Compound	Symmetry	Case	Method	Remark	Result	expt.
Rb2Au2SeS5	C2	-	TPSS	doubtful	average electron effective mass 0.72 m₀	-
FeCo3Pd	P-1	uniaxial [010] strain of +0.5%	PBEsol	-	cell volume per atom 11.6 A^3/atom	-
Rh2O3(III)-type indium(III) oxide	-	-	PET-OMat-S (machine-learned potential)	-	cell volume per atom 13.1 A^3/atom	In2O3 (R-3c): volume = 12.61 Å³/atom (diffraction)
Cs3GaF6	I4/mmm	-	HSE06	-	theoretical VBM–CBM gap 7.62 eV	-
Nb2PtPd3	Pmm2	-	LAK	doubtful: it includes the strain energy of another functional's geometry	ΔHf -0.43 eV per atom	-
Cr2NiGe	P4/mmm	-	PBEsol	doubtful: the cell is unstable against strain in DFT	elastic stiffness coefficient c11 241.9 GPa; elastic stiffness coefficient c12 297.4 GPa; elastic stiffness coefficient c13 169.0 GPa; elastic stiffness coefficient c33 354.4 GPa; elastic stiffness coefficient c44 123.0 GPa	-
ZrTi5S8	Cmmm	uniaxial [001] strain of -1.5%	r2SCAN	-	cell volume per atom 17.0 A^3/atom	-
C2H6N4Se2	P21/c	-	HSE06+D3	-	cell volume per atom 11.5 A^3/atom	-
stannite CCdTS	-	-	PBEsol+D3(BJ)	-	cell volume per atom 20.3 A^3/atom	-
AuBi	Pmma	-	LDA	-	N(E) within ~0.2 eV of EF 0.487 states/eV per atom	-
BaSrZrTiO6	F-43m	-	GLLB-SC	-	theoretical minimum vertical band gap 4.753 eV	-
C4H6N6O3	C2/c	under biaxial strain of -1.2% in the (001) plane	HSE06+D3	-	theoretical minimum vertical band gap 3.343 eV	-
MgCd3STe3	R3m	-	PET-OMat-S (machine-learned potential)	-	polycrystalline shear modulus in the Voigt-Reuss-Hill approximation 13.49 GPa; E_VRH 36.11 GPa; elastic stiffness coefficient c11 58.33 GPa; elastic stiffness coefficient c12 27.84 GPa; elastic stiffness coefficient c13 24.14 GPa; elastic stiffness coefficient c33 66.31 GPa	-
CoNiAl2	I4/mmm	-	PET-OMat-S (machine-learned potential)	-	cell volume per atom 11.9 A^3/atom	-
BaPdSn2	C2/c	-	r2SCAN	-	theoretical density 7.108 g cm⁻³; average nearest-neighbor distance ⟨dNN⟩ 2.848 Å; lattice parameter a 6.675 Å; lattice constant b 12.06 Å; lattice constant c 6.243 Å; lattice parameter β (conventional cell) 116.5 °	-
Nb4Co3Ni	Amm2	-	r2SCAN	-	ΔHf -0.03 eV per atom	-
In6N2P3Sb	Pm	under biaxial strain of +0.5% in the (010) plane	PBEsol	-	N(E) within ~0.4 eV of EF 0.117 states/eV per atom; energy difference ΔE with respect to the unstrained lattice 0.431 meV atom⁻¹; direction-averaged in-plane stress σip (positive for tension) 0.694 GPa	-
Mo2In2C	P63/mmc	under biaxial strain of +2% in the (0001) plane	PBEsol	-	theoretical VBM–CBM gap 0.00 eV	-
HfTiZr2Se2Te6	P1	-	r2SCAN+D3(BJ)-ATM	doubtful: it includes the strain energy of another functional's geometry	ΔHf -1.10 eV per atom	-
Pb3O4	Pbam	+1% uniaxial strain along [100], other dimensions held	PBEsol	-	theoretical minimum vertical band gap 1.574 eV	-
Mg5Sc3	I4/mmm	-	MACE-MPA-0 (machine-learned potential)	without LO-TO splitting	highest phonon wavenumber at q = 0 (without LO–TO splitting) 246 1/cm	-
Mg2V3O8	C2/m	under biaxial strain of +1.5% in the (001) plane	HSE06	-	cell volume per atom 10.4 A^3/atom	-
CsNaOsO4	I-4	uniaxial [001] strain of +2%	B1WC	-	theoretical minimum vertical band gap 2.414 eV	-
TiAl3N4	Pm-3m	-	WC	-	theoretical VBM–CBM gap 0.00 eV	-